DFT results

GGA-PBEsol run on Si2N2O in Cmc21 finished: E_f = -1.77 eV/atom [expt.: formation enthalpy -888 kJ/mol (powder, 298.15 K, Knudsen-cell mass spectrometry)]
MACE-MPA-0 (machine-learned potential) run on RuNbN2 in R-3m finished: volume per atom = 10.4 Å^3/atom
rigid-ion Morse (force field) run on ordered Sn0.25Ge0.25Si0.5O2 in Immm, ε_[100] = +2%, uniaxial finished: volume per atom = 9.6 Å^3/atom
revPBE run on ordered HfS1.75Se0.25 in P3m1 finished: directionally averaged hole effective mass (harmonic mean) = 0.667 mₑ
GGA-PBE run on ordered Ba0.5Sr0.5HfO3 in Pmm2, (100) in-plane biaxial strain of +3% (remark: doubtful) finished: average electron effective mass = 0.60 mₑ
r²SCAN run on ordered Ba0.5Sr0.5CrO3 in Fm-3m, (001) in-plane biaxial strain of +3% finished: magnetization M = 0.00 μB per atom
TPSS run on ordered Sn0.25Si0.75 in P3m1 (remark: doubtful: so small a gap may close between the k-points) finished: calculated E_gap = 0.07 eV
GGA-PBE run on Sr4PdO6 in R-3c, lattice parameters set to Ca4PdO6 values finished: average nearest-neighbor distance = 2.177 Å, average distance from the Sr site to the atoms in its nearest-neighbour shell = 2.497 Å
GGA-PBE run on Hf3NbSi8 in C222 finished: volume per atom = 15.9 Å^3/atom
MACE-MPA-0 (machine-learned potential) run on ordered Si0.5Ge0.5 in P-6m2, (10-10) in-plane biaxial strain of -1% finished: elastic strain energy = 2.325 meV atom⁻¹, avg. in-plane stress (+ = tension) = -1.733 GPa
PET-MAD-S 1.6+D3(BJ) (machine-learned potential) run on ordered In0.5Al0.5Sb in I-42d, (001) in-plane biaxial strain of +3% finished: volume per atom = 32.3 Å^3/atom
GGA-PBE run on Tm7Co4InGe12 in P4/m finished: E_f = -0.66 eV/atom